First-principles data

Q: What does r²SCAN+SOC give for YPdTl (P31m)?
A: The DOS within ~0.4 eV of E_F is 0.576 states/eV per atom.

Task: estimate the r2SCAN result for CuInTe2 (R3m).
Answer: DOS within ~0.4 eV of E_F 0.123 states/eV per atom

Q: What does HSE06 give for iron on the ruthenium site (FeRu) in Ba3CaRu2O9 (P-3m1) (25% Fe-doped)?
A: The DOS within ~0.4 eV of E_F is 0.000 states/eV per atom, the net spin magnetisation per cell is 0.000 μB and the maximum spin magnetic moment on a single atom is 2.739 μB.

Q: What does r²SCAN+SOC give for SrMg2Zn2 (I4/mmm)?
A: The DOS within ~0.4 eV of E_F is 0.564 states/eV per atom.

Task: estimate the LDA result for ruthenium on the tantalum site (RuTa) in Ta2PdS6 (C2/m) (substituted fraction x = 1/6).
Answer: DOS within ~0.4 eV of E_F 0.192 states/eV per atom

Q: What does r²SCAN+SOC give for a neutral niobium vacancy (VNb) (site 2 of 4) in Nb8RuAl3C4 (Imm2) (cell size N_atoms = 32)?
A: The DOS within ~0.4 eV of E_F is 0.389 states/eV per atom.

Task: estimate the r²SCAN+SOC result for a neutral phosphorus vacancy (VP) (site 2 of 3) in La2Rh3ZnP4 (P-4m2) (cell size N_atoms = 30).
Answer: DOS within ~0.4 eV of E_F 0.388 states/eV per atom

Task: estimate the r2SCAN result for a neutral N-on-Zn antisite in Ti3ZnN (P63/mmc) (30-atom cell).
Answer: DOS within ~0.4 eV of E_F 0.526 states/eV per atom

Q: What does r²SCAN+SOC give for Ba4LaSn3O12 (Im-3m)?
A: The DOS within ~0.4 eV of E_F is 0.632 states/eV per atom.

Q: What does PBEsol give for silver on the copper site (AgCu) (site 1 of 2) in Hf2Cu3Ga (Fmmm) (16.7% Ag-doped)?
A: The DOS within ~0.4 eV of E_F is 0.614 states/eV per atom.

Task: estimate the PBEsol result for IrNiRu2Cu2 (C2/m).
Answer: DOS within ~0.4 eV of E_F 1.035 states/eV per atom and mixing energy relative to IrNi3Cu2 and IrRu3Cu2 in the P-3m1 structure 32.98 meV per atom

Q: What does TM give for a neutral silicon vacancy (VSi) (next to 3 Zn) in La2AuZnSi2 (P-6m2) (cell size N_atoms = 24)?
A: The DOS within ~0.4 eV of E_F is 0.758 states/eV per atom.

Task: estimate the r2SCAN result for Li4PtO4 (I4/m) (remark: doubtful: a missing or small moment may come from starting with too little spin, or none).
Answer: DOS within ~0.4 eV of E_F 0.682 states/eV per atom

Q: What does PBEsol give for a neutral ruthenium vacancy (VRu) in Ba2TiRuO6 (P4/mmm) (cell size N_atoms = 40)?
A: The DOS within ~0.4 eV of E_F is 0.391 states/eV per atom.

Q: What does HSE12s give for molybdenum on the tungsten site (MoW) in Ta2W (C2/m) (substituted fraction x = 1/12)?
A: The DOS within ~0.4 eV of E_F is 0.821 states/eV per atom.

Q: What does PBEsol give for gallium on the indium site (GaIn) (site 1 of 3) in AuInBi (P3m1) (substituted fraction x = 1/12)?
A: The DOS within ~0.4 eV of E_F is 0.392 states/eV per atom.

Task: estimate the HISS result for chlorine on the carbon site (ClC) (site 1 of 2) in Ti5C4O (R-3m) (substituted fraction x = 1/16).
Answer: DOS within ~0.4 eV of E_F 0.200 states/eV per atom

Task: estimate the PBEsol result for L10 FePt (P4/mmm).
Answer: DOS within ~0.4 eV of E_F 0.782 states/eV per atom, spin polarization near E_F -28.96 % and maximum spin magnetic moment on a single atom 2.925 μB
In the lab, it shows an ordered moment of 2.8 μB (for Fe, by neutron diffraction, on a bulk sample).

Task: estimate the PBEsol result for zinc on the silicon site (ZnSi) (9-fold site) in ScRh3Si7 (R-3c) (substituted fraction x = 1/28).
Answer: DOS within ~0.4 eV of E_F 0.149 states/eV per atom

Q: What does WC give for a neutral palladium vacancy (VPd) in Mg4Pd3 (R-3) (cell size N_atoms = 28) (remark: doubtful)?
A: The DOS within ~0.4 eV of E_F is 0.392 states/eV per atom.

Task: estimate the HSE06 result for TaTi3Si2Ge2 (Pmm2).
Answer: DOS within ~0.4 eV of E_F 0.390 states/eV per atom

Task: estimate the LDA result for Ag9ZnIn2 (P4/mmm).
Answer: DOS within ~0.4 eV of E_F 0.290 states/eV per atom

Q: What does optB88-vdW give for a neutral tantalum-on-antimony antisite (TaSb) in Ti5TaSb2 (P-4m2) (cell size N_atoms = 32)?
A: The DOS within ~0.4 eV of E_F is 1.307 states/eV per atom.

Q: What does PBEsol give for Ba4YO5 (I4)?
A: The DOS within ~0.4 eV of E_F is 0.220 states/eV per atom.